Calculated properties

compound & space group & system & method & remark & result & lab value \\
\hline
IrRhNi$_2$Al$_4$ & P4/mmm, tetragonal & - & MS1 & - & electronic density of states near the Fermi level (within about 0.4 eV) 0.389 states/eV per atom & - \\
YMnCrSi$_2$ & I$\bar{4}$m2, tetragonal & Lu replacing Y, 1 in 5 & PBEsol & - & electronic density of states near the Fermi level (within about 0.4 eV) 0.924 states/eV per atom; spin polarization around the Fermi energy 13.67 %; total magnetization of the cell 0.904 Bohr magnetons; largest single-site spin moment (m$_{max}$) 1.883 Bohr magnetons & - \\
YRhAl$_5$ & P4/mmm, tetragonal & neutral Rh vacancy, 56-atom cell & PBEsol & doubtful & electronic density of states near the Fermi level (within about 0.4 eV) 0.271 states/eV per atom & - \\
cubic Laves phase YbAl$_2$ & - & Cd replacing Al, 1 in 16 & PBEsol & - & electronic density of states near the Fermi level (within about 0.4 eV) 3.158 states/eV per atom & - \\
ordered Sn$_{0.0625}$Si$_{0.9375}$ & P3m1, trigonal & neutral Si vacancy (site 2 of 15), 64-atom cell & HISS & - & electronic density of states near the Fermi level (within about 0.4 eV) 0.059 states/eV per atom & - \\
Th3P4-type La$_3$S$_4$ & - & Br replacing S, 1 in 16 & HISS & doubtful: the average over energy may be far from the value at the Fermi level itself, and can even change the other way & electronic density of states near the Fermi level (within about 0.4 eV) 0.500 states/eV per atom & - \\
NbV3Te8 & R-3m & - & r2SCAN+D3(BJ) & - & electronic density of states near the Fermi level (within about 0.4 eV) 0.590 states/eV per atom; spin polarization around the Fermi energy 48.18 %; largest single-site spin moment (m$_{max}$) 1.692 Bohr magnetons & - \\
HfPtNi$_4$ & F$\bar{4}$3m, cubic & Cu replacing Pt, 1 in 4 & AM05 & - & electronic density of states near the Fermi level (within about 0.4 eV) 1.078 states/eV per atom & - \\
Mg$_{12}$RhIn$_3$ & P4/mmm, tetragonal & Tl replacing In (site 2 of 2), 1 in 6 & LDA & - & electronic density of states near the Fermi level (within about 0.4 eV) 0.440 states/eV per atom & - \\
MoReS$_4$ & Pc, monoclinic & - & TM & - & electronic density of states near the Fermi level (within about 0.4 eV) 0.484 states/eV per atom & - \\
Mo$_3$Cu$_4$Al$_4$ & Cm, monoclinic & neutral Al-on-Mo antisite (site 3 of 3), 33-atom cell & vdW-DF-cx & - & electronic density of states near the Fermi level (within about 0.4 eV) 0.570 states/eV per atom & - \\
RbCo$_2$Se$_2$ & I4/mmm, tetragonal & - & PBEsol+SOC & - & electronic density of states near the Fermi level (within about 0.4 eV) 0.866 states/eV per atom; largest single-site spin moment (m$_{max}$) 0.751 Bohr magnetons; maximum absolute local orbital moment 0.017 Bohr magnetons & ordered moment = 0.59 μB (single crystal, for Co, SQUID-VSM magnetisation) \\